{"formula": "antifluorite Na₂Se", "case": "+1% biaxial strain in the (110) plane", "xc": "GGA-PBEsol", "incompressibility [GPa]": 24}
{"formula": "D022 Al₃Nb", "xc": "r²SCAN", "cell volume per atom [A^3/atom]": 15.7}
{"formula": "Al2PAs", "sg": "P-4m2", "case": "+1% biaxial strain in the (001) plane", "xc": "GGA-PBEsol", "cell volume per atom [A^3/atom]": 21.8}
{"formula": "Ta₂GeSi₃", "sg": "P4mm, no. 99", "xc": "GGA-PBEsol", "lowest optical phonon frequency at Γ (imaginary shown as negative) [cm-1]": 130.4, "basal-plane resistivity due to electron-phonon scattering at 300 K [μΩ·cm]": 9.491, "c-axis electron-phonon resistivity at 300 K [μΩ·cm]": 13.06, "λep": 0.277, "electronic mean free path at T = 300 K [nm]": 13.15, "lab value": "TaGe0.5Si1.5 (alloy, P6222): resistivity 73 μΩ cm (298 K)"}
{"formula": "CuNa₂KO₂", "sg": "I4mm, no. 107", "case": "at 8 GPa", "xc": "GLLB-SC", "electron effective mass [m_0]": 0.98}
{"formula": "CdBa₃O₄", "sg": "Pm3̄m, no. 221", "xc": "GGA-PBEsol", "remark": "doubtful: the cell and its end members may not have kept one structure", "ΔH_mix relative to CdO (Fm3̄m) and BaO (Fm3̄m) [meV/atom]": 110.6}
{"formula": "cristobalite-type BPO4", "sg": "I-4", "case": "+1% biaxial strain in the (001) plane", "xc": "r²SCAN", "remark": "doubtful", "hole effective mass mh* harmonically averaged over directions [m_0]": 3.649}
{"formula": "PbSn₂La", "sg": "P4/mmm, no. 123", "xc": "GGA-PBEsol", "polycrystalline transverse sound velocity [km/s]": 1.816, "elastic-constant Debye temperature TD [K]": 199.9}
{"formula": "Ti₂HfC₃", "sg": "I4/mmm, no. 139", "xc": "LDA", "cell volume per atom [A^3/atom]": 10.6}
{"formula": "Sc2GaN3", "sg": "I4/mmm", "xc": "GGA-PBEsol", "G_VRH [GPa]": 145.6, "Hill Young's modulus EH [GPa]": 355.2, "C11 [GPa]": 421.4, "C12 [GPa]": 69.43, "C13 [GPa]": 137.3}
{"formula": "YAg2Sn", "sg": "Fm-3m", "xc": "LDA", "incompressibility [GPa]": 97}
{"formula": "VTaC₂", "sg": "P3m1, no. 156", "case": "on the lattice of TaSiC2", "xc": "LDA", "density of states within about 0.2 eV of the Fermi energy [states/eV per atom]": 0.811, "average vF [10⁵ m/s]": 3.088}
{"formula": "Hg₂S", "sg": "Pn3̄m, no. 224", "xc": "optB88-vdW", "remark": "doubtful", "density of states within about 0.2 eV of the Fermi energy [states/eV per atom]": 0.704}
{"formula": "cubic BiK₃", "sg": "Fm3̄m, no. 225", "xc": "PBE+D3", "remark": "doubtful: the gap is so narrow that the bands may be inverted", "hole effective mass mh* harmonically averaged over directions [m_0]": 0.157}
{"formula": "Os", "sg": "P63/mmc", "xc": "GGA-PBE", "cell volume per atom [A^3/atom]": 14.3, "lab value": "volume 13.98 Å³/atom (diffraction)"}
{"formula": "ZrLi₂N₂", "sg": "P3̄m1, no. 164", "case": "+0.8% biaxial strain in the (0001) plane", "xc": "GGA-PBEsol", "electron effective mass [m_0]": 0.75}
{"formula": "HfP₂", "sg": "P6/mmm, no. 191", "xc": "GGA-PBE", "lowest optical phonon frequency at Γ (imaginary shown as negative) [cm-1]": 75.33}
{"formula": "RuTiGe", "sg": "P4/nmm, no. 129", "xc": "GGA-PBEsol", "cell volume per atom [A^3/atom]": 15.7}
{"formula": "CsCl-type CuY", "xc": "GGA-PBEsol", "remark": "without LO-TO splitting", "highest Γ-point phonon frequency [cm-1]": 147}
{"formula": "rutile HfO2", "sg": "P42/mnm", "xc": "PET-MAD-S 1.6+D3(BJ) (machine-learned potential)", "cell volume per atom [A^3/atom]": 12.5, "lab value": "HfO2 (P21/c): volume 11.53 Å³/atom (diffraction)"}
{"formula": "layered CoLiO₂", "sg": "R3̄m, no. 166", "xc": "GGA-PBE", "cell volume per atom [A^3/atom]": 8.3, "lab value": "volume 8.06 Å³/atom (diffraction)"}
{"formula": "PbLiF₃", "sg": "Pm3̄m, no. 221", "case": "on the lattice of LiBaF3", "xc": "GGA-PBEsol", "calculated lowest direct bandgap [eV]": 3.742}
{"formula": "L12 Ga₃Sc", "sg": "Pm3̄m, no. 221", "xc": "PET-OMAD-S (machine-learned potential)", "lowest optical phonon frequency at Γ (imaginary shown as negative) [cm-1]": 124.0}
{"formula": "LaKS₂", "sg": "R3̄m, no. 166", "case": "at 1.5 GPa", "xc": "GGA-PBEsol", "volumetric change [%]": -3.413}
{"formula": "hexagonal La₂O₂S", "case": "+1.5% biaxial strain in the (0001) plane", "xc": "GGA-PBEsol", "remark": "without LO-TO splitting", "highest Γ-point phonon frequency [cm-1]": 412}
{"formula": "L12 YAl3", "sg": "Pm-3m", "xc": "r²SCAN", "λep": 0.253, "electronic mean free path at T = 300 K [nm]": 18.39}
{"formula": "rock-salt YS", "sg": "Fm-3m", "xc": "PET-OMAD-S (machine-learned potential)", "cell volume per atom [A^3/atom]": 20.3, "lab value": "volume 20.65 Å³/atom (diffraction)"}
{"formula": "ZrTe", "sg": "P-6m2", "xc": "GGA-PBE", "cell volume per atom [A^3/atom]": 24.6, "lab value": "volume 23.68 Å³/atom (diffraction)"}
{"formula": "TiTaC", "sg": "R3m, no. 160", "xc": "r²SCAN", "ρ [g cm⁻³]": 9.831, "mean nearest-neighbor separation [angstrom]": 2.131, "a-axis length [angstrom]": 3.104, "c-axis lattice parameter [angstrom]": 14.62, "avg. NN distance at the Ta site (3 neighbors) [angstrom]": 2.172}
{"formula": "fluorite-type SrCl₂", "sg": "Fm3̄m, no. 225", "case": "+2% biaxial strain in the (001) plane", "xc": "LAK", "calculated Eg [eV]": 5.61, "lab value": "unstrained SrCl2 (Fm-3m): band gap 7.5 eV (Cl K and L2)"}
{"formula": "rock-salt BaTe", "sg": "Fm-3m", "xc": "r²SCAN", "cell volume per atom [A^3/atom]": 44.0, "lab value": "volume 42.62 Å³/atom (diffraction)"}
{"formula": "WNb₃", "sg": "Fm3̄m, no. 225", "xc": "GGA-PBE", "incompressibility [GPa]": 200}